First-principles data

At the DFT (PBEsol) level, CsCl-type AgLi in Pm-3m shows an atomic volume of 15.0 Å^3/atom. Experiment gives it a volume of 15.90 Å³/atom (diffraction).
According to GFN1-xTB (tight binding), SnSi6C7 in R3m (+3% uniaxial strain along [1-100]) has a theoretical energy band gap of 1.86 eV.
According to DFT (PBEsol), rhombohedral AlGaAsSb in R3m, No. 160 (+2% biaxial strain in (10-10), no Poisson relaxation) has a nearest-neighbor distance averaged over all atoms of 2.543 Å, a minimum distance from As to its nearest neighbors of 2.509 Å and a distance from arsenic to the furthest atom in its first coordination sphere of 2.558 Å.
According to DFT (PBEsol), monoclinic hafnium titanate in Pc, No. 7 (-1.5% axial strain in the [001] direction) has an energy relative to the unstrained structure of 2.512 meV per atom and a uniaxial normal stress (compression negative) of -4.839 GPa.
According to SevenNet-l3i5 (machine-learned potential), TiW2HfSi4 in Pmm2 has a compression modulus of 141 GPa.
At the DFT (PBEsol) level, orthorhombic perovskite potassium niobate shows a crystal density of 4.659 g/cm³, a nearest-neighbor distance averaged over all atoms of 2.077 Å, an a of 3.963 Å, a b lattice parameter of 5.682 Å, a cell length c of 5.698 Å and a minimum pair distance r_min around Nb sites of 1.886 Å. As measured, it has a density of 4.59 g/cm³ (298 K) and a = 3.973 Å (orthorhombic perovskite, ceramic, 300 K, powder XRD, on the paper's own axes).
At the revTPSS level, tetragonal Pd6FeMn in P4/mmm, No. 123 shows a total magnetic moment per atom of 1.13 μB per atom.
According to DFT (PBEsol), tetragonal Ni2VHf in P4/mmm, No. 123 has an atomic volume of 13.6 Å^3/atom.
According to DFT (PBE), Sc3InN4 in Cmmm has an atomic volume of 11.9 Å^3/atom.
At the SevenNet-0 (machine-learned potential) level, orthorhombic copper cobalt tin sulfide in Fmm2, No. 42 shows an atomic volume of 19.7 Å^3/atom. Experimentally, Cu2CoSnS4 (I-42m) has a volume of 19.63 Å³/atom (diffraction).
According to LAK, TiGeO4 in Pnc2 has a CBM effective mass of 1.47 m0.
According to MACE-MPA-0 (machine-learned potential), orthorhombic AgCoGe2 in Pmn2_1, No. 31 has a lowest Γ-point phonon frequency excluding acoustic modes (imaginary reported as negative) of 46.53 cm⁻¹.
At the DFT (PBE) level, trigonal yttrium oxyselenide in P-3m1, No. 164 (-1% axial strain in the [0001] direction) shows a static k value of 14.6.
At the PW91 level, monoclinic ZrHfCN in P2_1/m, No. 11 (remark: doubtful: it includes the strain energy of another functional's geometry) shows an energy relative to the P2/m ordering with 25% unlike pairs of -0.594 meV per atom.
According to DFT (PBEsol), ScCu2 in I4/mmm has an electronic density of states near the Fermi level (within about 0.2 eV) of 0.385 states/eV per atom, a Fermi velocity averaged over the Fermi surface of 5.022 10⁵ m/s and a melting point of 1119 K. In experiments on it, the melting point is 1263 K.
At the r2SCAN meta-GGA level, rhombohedral HfPbH6 in R-3m, No. 166 shows a heat of formation of 0.10 eV per atom.